GGA-PBEsol run on LiRh2Ge (space group Fm-3m) finished: atomic volume = 12 A^3/atom
GGA-PBEsol run on cubic Al4 Lu1 Nb1 (space group F-43m) finished: atomic volume = 17 A^3/atom
GGA-PBEsol run on trigonal Mg2 S1 Te1 (space group P3m1), -2% uniaxial deformation along [0001] (remark: without LO-TO splitting) finished: top zone-centre optical mode = 365 1/cm
PET-OMat-S (machine-learned potential) run on rhombohedral Bi (space group R-3m), +1.5% uniaxial strain along [1-100] finished: atomic volume = 37 A^3/atom; vs lab value: unstrained Bi (R-3m): volume 34.99 Å³/atom (4 K, diffraction)